α-CsCl (Pm-3m), +1.5% biaxial strain in the (001) plane; revPBE; volume: 38.7 Å³/atom; vs observed: unstrained CsCl (Pm-3m): volume 34.84 Å³/atom (diffraction)